First-principles data

GGA-PBEsol predicts that BaAuP (P63/mmc) has a cell volume per atom of 24.8 Å^3/atom. GGA-PBEsol predicts that HfTi3H8 (I4/mmm, tetragonal) has a K0 of 150 GPa. GGA-PBEsol gives beta′-MgAg a K0 of 73 GPa. Experimentally, MgAg (Pm-3m) has a bulk modulus of 66.2 GPa (single crystal, 250 K, adiabatic). GGA-PBEsol gives Nb2TiC3 (Immm, orthorhombic) a formation energy per atom of -0.76 eV atom⁻¹.